We ran r2SCAN+rVV10 on NaGa5S8 (P-4) and found that its volume is 21.6 Å³ per atom.
When LiSr2IrO6 (I4/m) is calculated with DFT (r2SCAN), the volume is 12.1 Å³ per atom.
We ran DFT (r2SCAN) on TaVC2 (I41/amd) and found that its bulk modulus is 296 GPa.
When Ca3GeSe2S2 (P21) is calculated with r2SCAN+rVV10, the volume is 24.3 Å³ per atom.
When Y8HfN8F2 (R-3m) is calculated with r2SCAN+rVV10, the shear modulus is 103 GPa and the Young's modulus is 250 GPa.
When Mg3Ni2 (P42/mnm) is calculated with DFT (r2SCAN), the bulk modulus is 76 GPa.
We ran DFT (r2SCAN) on Mg3Ga8Al2Sn3P16 (P23) and found that its shear modulus is 44 GPa and its Young's modulus is 110 GPa.
When FeNiPt (Cmcm) is calculated with DFT (r2SCAN), the density is 13.37 g/cm³, the energy above competing phases is 42 meV/atom, the cohesive energy is 5.23 eV/atom and the states at Fermi level is 0.59 per eV per atom.
When Zn2AuAlS4 (R-3m) is calculated with DFT (r2SCAN), the volume is 19.8 Å³ per atom.
We ran DFT (r2SCAN) on NiPtGeSi (P21/m) and found that its bulk modulus is 168 GPa.
When the (111) face of C15 ScAl2 (Fd-3m) is calculated with DFT (r2SCAN), the surface energy is 1.43 J/m².
When Ta4MnAl7 (R-3m) is calculated with DFT (r2SCAN), the magnetic moment is 0.00 μB per atom.
When Cu3Tl2S2 (I213) is calculated with r2SCAN+rVV10, the magnetic moment is 0.00 μB per atom.
We ran DFT (r2SCAN) on CaTc2Ge2 (I4/mmm) and found that its formation energy is -0.34 eV per atom.
We ran r2SCAN+rVV10 on PbICl (Pnma) and found that its density is 6.79 g/cm³, its energy above competing phases is -6 meV/atom and its cohesive energy is 3.06 eV/atom.
When Ni5Zn8 (I-43m) is calculated with DFT-LDA, the volume is 11.7 Å³ per atom.
When In12SnSi11Se36 (P3m1) is calculated with HSE06+D3, the magnetic moment is 0.00 μB per atom.
When LuV17B36 (P6/mmm) is calculated with DFT (r2SCAN), the volume is 7.9 Å³ per atom.
We ran DFT (r2SCAN) on Na2Mn13Ge3 (I4/mmm) and found that its bulk modulus is 56 GPa.
When Sr2Pb3O8 (C2/m) is calculated with DFT (r2SCAN), the volume is 16.4 Å³ per atom.
When the (-111) face of Cu11Au7Si2 (P1) is calculated with DFT (r2SCAN), the surface energy is 1.23 J/m².
We ran r2SCAN+U on Pb2ThO4 (P4/nmm) and found that its calculated least direct gap is 2.54 eV.
We ran an optimally tuned hybrid (PBE-based, with a spin-orbit correction) on TlIn5GaO9F3 (P1) and found that its calculated excess of the least direct gap over the band gap, by the optimally tuned hybrid is 0.04 eV.
We ran DFT (r2SCAN) on Pb2Mo3O8 (R3m) and found that its share of the equilibrium shape on its main form of face is 83 % and its elongation of the equilibrium shape is 1.
We ran DFT (r2SCAN) on the (210) face of TiOI2 (Cmc21) and found that its surface energy is 0.01 J/m².
When the (10-1) surface of Al2TiO5 (C2/c) is calculated with DFT (r2SCAN) (remark: may be polar), the surface energy is 2.16 J/m².
When AgIn8Ga7Al16O48 (P1) is calculated with hybrid DFT (HSE06), the volume is 11.7 Å³ per atom.
We ran r2SCAN+rVV10 on Cs2RbBi2Ta3O12 (Cm) and found that its share of the equilibrium shape on its main form of face is 62 %.
When W16Mo15Ru (Immm) is calculated with DFT (r2SCAN), the bulk modulus is 297 GPa.
When the (110) surface of MgSc3Rh4Te4 (P-43m) is calculated with DFT (r2SCAN), the adsorption energy of whole H2 in r2SCAN is -0.18 eV.
When Au3Zn (R-3m) is calculated with DFT (r2SCAN), the volume is 16.8 Å³ per atom. Experiment gives Au3Zn (Cmce) a volume of 16.26 Å³/atom (diffraction).
When MgGeN2 (I-42d) is calculated with hybrid DFT (HSE06), the calculated least direct gap is 3.96 eV and the calculated band gap with spin-orbit coupling is 3.96 eV. When MgGeN2 (Pna21) is measured, the band gap is 4.28 eV (film, optical transmittance).